First-principles data

[WC] CuTi3 in No. 223: volume = 15 Å³ per atom [observed: CuTi3 (P4/mmm): volume = 15.53 Å³/atom (diffraction)]
[r²SCAN0+SOC] Zn7S3SeTe3 in No. 160: calculated smallest direct gap = 1.868 eV
[DFT (PBEsol)] Mo3Nb2Al in No. 65: lowest optical phonon at the zone centre (negative if imaginary) = 120.0 cm⁻¹
[DFT (r2SCAN)] MgCa2Ba in No. 225: volume = 39 Å³ per atom